r2SCAN meta-GGA gives SrCr7O12 [Im-3, no. 204] a max. atomic spin moment ms of 3.030 Bohr magnetons.
DFT (PBEsol) gives CrN [I4/mmm, no. 139] ((001) in-plane biaxial strain of -0.5%) a max. atomic spin moment ms of 2.105 Bohr magnetons, a strain energy Es of 1.046 meV/atom and a mean biaxial stress (tension positive) of -3.514 GPa. Experiment gives unstrained CrN (phase not stated) an ordered moment of 2.4 μB (for Cr, 77 K).
DFT-LDA predicts that MnB4 [Immm, no. 71] (AFM, alternating (001) planes) has a max. atomic spin moment ms of 0.527 Bohr magnetons and an energy referenced to the solution from a ferromagnetic initial guess of -1.87 meV per Mn atom.
WC gives a sheet of HfMoSe2Te2 (remark: doubtful: differences from other cells or methods may come from unequal k-meshes, smearings or other settings) a max. atomic spin moment ms of 0.008 Bohr magnetons.
WC predicts that HfNbTi2O8 [Cmmm, no. 65] has a max. atomic spin moment ms of 0.231 Bohr magnetons.
PBE+U gives Cu3NiO3 [R-3c, no. 167] a max. atomic spin moment ms of 1.680 Bohr magnetons.
PBE+U predicts that SrVF5 [C2/c, no. 15] has a max. atomic spin moment ms of 1.900 Bohr magnetons.
PBE+U predicts that SrGd2O4 [Pnma, no. 62] has a max. atomic spin moment ms of 6.840 Bohr magnetons. As measured, it has an ordered moment of 6.8 μB (for Gd, 1.6 K, powder neutron diffraction).